* orthorhombic SrHfO3 (Pnma), ε_biax = +3.6% in the (001) plane, all other strains zero: DFT (PBE) calculated smallest direct gap 3.955 eV; vs experimental value: SrHfO3 (Pnma): band gap = 6.1 eV (film, spectroscopic ellipsometry)